Simulation summary

AgInGeSe2S2 [C2, #5] was studied in r2SCAN, where its magnetic moment equals 0.00 μB/atom.

Nb2O5 [Pbam, #55] was studied in rev-vdW-DF2, where its density equals 5.08 g/cm^3 and its signed distance to the hull of all other phases (positive above) equals 39 meV per atom. When Nb2O5 (phase not stated) is measured, the density is 4.47 g/cm³ (given as specific gravity).

Within HSE06, ZnGa2Ge2Te2S [P-3m1, #164] is found to have a theoretical band gap E_g of 1.35 eV.

CaMnSbO7 [P-3] was studied in r2SCAN+U+rVV10, where its magnetic moment equals 0.00 μB/atom.

The (102) surface of AgBe2AlS4 [I-4] was studied in r2SCAN, where its surface energy γ equals 0.54 J/m^2.

Within r2SCAN, the (101) surface of LaRuOsSi2 [P4/nmm] is found to have a surface energy γ of 1.72 J/m^2.

Within r2SCAN+rVV10, the (102) facet of MgAl2Te4 [I-42m, #121] is found to have a surface energy γ of 0.53 J/m^2.

Within r2SCAN, tetragonal AgGaS2 is found to have a mean atomic volume of 21.5 Å3/atom. As measured, it has a volume of 21.30 Å³/atom (diffraction).